Calculated properties

In3 La3 Zn2 (space group #71) by DFT (r2SCAN) → permittivity at 633 nm (ε1) -5.4, permittivity at 633 nm (ε2) 29
Au4 Sc3 Zn1 (space group #123) by DFT (r2SCAN) → mean Bader basin volume (Sc) 10.8 Å³, mean Bader basin volume (Au) 25.5 Å³, mean Bader basin volume (Zn) 13.0 Å³
Au4 La1 Pt1 (space group #160) by DFT (r2SCAN) → states at the Fermi level per eV per atom of its element (La 5d) 1.00, states at the Fermi level per eV per atom of its element (La 4f) 0.11, states at the Fermi level per eV per atom of its element (Pt 5d) 0.26, states at the Fermi level per eV per atom of its element (Au 5d) 0.13
Rh1 Zn2 Zr1 (space group #59) by DFT (r2SCAN) → field gradient Vzz (Zn) -2.37 ×10²¹ V/m², field gradient's asymmetry (Zn) 0.59, quadrupole coupling size (Zn) 7.00 MHz, highest NQR line (Zn) 1.98 MHz
Fe3 Mg1 O13 P3 (space group #11) by hybrid DFT (HSE06) → theoretical band gap 3.3 eV
Ag1 O8 Rb3 Se2 (space group #164) by DFT (r2SCAN) → electron density of states mass 0.50 m_e, effective density of conduction states at 300 K 8.8e+18 per cm³, distance to the next conduction band 1.75 eV, hole mass 5.1 m_e, hole density of states mass 15 m_e, effective density of valence states at 300 K 1.5e+21 per cm³
O7 Rh1 Sb1 Y2 (space group #74) by DFT (r2SCAN) → electrons per atom (filled shells, Y 4d) 1.1, band centre from the valence band top (filled shells, Y 4d) -4.96 eV, electrons per atom (filled shells, Rh 4d) 7.3, band centre from the valence band top (filled shells, Rh 4d) -2.41 eV, electrons per atom (filled shells, Sb 5s) 0.7, band centre from the valence band top (filled shells, Sb 5s) -10.18 eV
Al1 Ca2 Ga3 Zn4 (space group #115) by DFT (r2SCAN) → electrons per atom (filled shells, Al 3p) 2.7, band centre from the Fermi level (filled shells, Al 3p) -3.15 eV
Fe1 Pt2 (space group #71) by DFT (r2SCAN) → reflectance (450 nm) 64 %, reflectance (550 nm) 63 %, reflectance (633 nm) 64 %, reflectance (650 nm) 65 %
B9 Cs2 Hg1 Se9 (space group #2) by DFT (r2SCAN) → volume 26 Å³/atom [experiment: volume 24.61 Å³/atom (diffraction)]
Rh2InSn (space group I4/mmm) by DFT (r2SCAN) → permittivity at 633 nm (ε1) 2.9, permittivity at 633 nm (ε2) 16
Li2Y2PaSe6 (space group C2/m) by r2SCAN+rVV10 → nearest neighbours (Li–Se) 2.82 Å, nearest neighbours (Pa–Se) 2.84 Å, nearest neighbours (Y–Se) 2.85 Å
Sc2Ru3Zn (space group R-3m) by DFT (r2SCAN) → permittivity at 633 nm (ε1) -7.8, permittivity at 633 nm (ε2) 27
CuCr2O5 (space group C2/c) by r2SCAN+U → mean Bader basin volume (Cu) 10.3 Å³, mean Bader basin volume (Cr) 6.9 Å³, mean Bader basin volume (O) 11.0 Å³
Al1 Cu1 Sc1 (space group #74) by DFT (r2SCAN) → reflectance (450 nm) 39 %, reflectance (550 nm) 52 %, reflectance (633 nm) 60 %, reflectance (650 nm) 61 %
Ag1 I1 Sr1 Te1 (space group #166) by r2SCAN+rVV10 → hole mass (in the ab plane) 0.80 m_e, hole mass (along c) 34 m_e